NiCu in P-6m2 was studied in DFT (LDA) (remark: doubtful), where its volume equals 10.4 Å³/atom.

Within PET-OMat-S (machine-learned potential), EuMnSb2 in I4/mmm, no. 139 (remark: not the ground state) is found to have a lowest optical phonon at the zone centre (negative if imaginary) of -31.88 cm⁻¹.

Within DFT-r2SCAN, full-Heusler Co2ZrGa in Fm-3m is found to have a net magnetic moment of 0.25 μB/atom.

wurtzite CdTe in P63mc (at 1 GPa) was studied in Stillinger-Weber (force field) (remark: without LO-TO splitting), where its highest zone-center phonon frequency equals 208 cm-1. Measurements on CdTe (F-43m) at ambient pressure find a highest zone-centre phonon of 141 cm⁻¹ (Raman scattering).

Within DFT (LDA), α-Si3N4 in P31c is found to have a hole mass (harmonic mean over directions) of 1.411 m_e.

Within DFT-PBE, AgCu3O2 in Cmce (+2% biaxial strain in the (001) plane, other dimensions held) is found to have a mean electron effective mass of 1.74 m_e.

Within DFT-PBEsol, Cd2HgF6 in P-3m1, no. 164 (remark: doubtful) is found to have a hole mass (harmonic mean over directions) of 2.690 m_e.

Within DFT (LDA), corundum-type Ti2O3 in R-3c, no. 167 ([11-20] axis strained uniaxially by -1%) (remark: doubtful) is found to have a density of states within about 0.2 eV of the Fermi level of 0.442 states/eV per atom.